## orthorhombic ZrRuAl in Cmcm
PET-MAD-S 1.6 (machine-learned potential) results
lowest zone-center optical phonon frequency (negative if imaginary): 126.6 1/cm

## orthorhombic Fe2Pd3Pt3 in Fmmm
EAM (force field) results
remark: not the ground state
volume per atom: 13.8 Å3/atom

## orthorhombic Hg4S2SeTe in Pmm2, I replacing Se, 1 in 4
HSE06 results
remark: doubtful: it includes the strain energy of another functional's geometry
ΔE_sub: 0.40 eV

## tetragonal BeP2 (beryllium diphosphide) in P41212, (001) face, 4.2 Å film
MS2 results
remark: doubtful: it includes the strain energy of another functional's geometry
surface energy: 0.83 J/m²

## A15 Nb3Pt
r²SCAN results
volume per atom: 17.3 Å3/atom
observed: volume = 17.16 Å³/atom (diffraction)

## orthorhombic V11Co in Immm, (001) face, 6.1 Å film
HSE06 results
calculated electronic band gap: 0.00 eV

## trigonal WMoAs2Br2 in P3m1, neutral As vacancy (next to 3 W), 24-atom cell
r2SCAN+D3(BJ) results
average outward displacement of the defect's nearest neighbors: -0.054 Å
largest displacement of a host atom: 0.066 Å

## trigonal Hf2TiSe3Te3 in P3m1
r2SCAN+D3(BJ) results
remark: doubtful
DOS within ~0.4 eV of EF: 0.241 states/eV per atom

## triclinic RbLiH2Br3Cl in P1
PET-MAD-S 1.6 (machine-learned potential) results
G_VRH: 5.83 GPa
aggregate Young's modulus Y (VRH): 15.06 GPa
maximum zone-centre vibrational frequency of the computational cell: 1416 1/cm
energy relative to the composition-weighted average of RbLiH2Cl4 and RbLiH2Br4 in their I222 forms: -0.552 meV atom⁻¹
polycrystalline Poisson's ratio ν (Hill average): 0.291
vL (polycrystal): 2.615 km/s

## C14 TiCr2 in P63/mmc, Pd replacing Cr (6-fold site), 1 in 24
MACE-MPA-0 (machine-learned potential) results
ΔE_sub: -0.29 eV

## Sc2Ni3Zn in P63/mmc
PBEsol results
calculated electronic band gap: 0.00 eV

## tetragonal SrMg2Zn2 in I4/mmm
optB88-vdW results
remark: doubtful: it includes the strain energy of another functional's geometry
enthalpy of formation: -0.24 eV atom⁻¹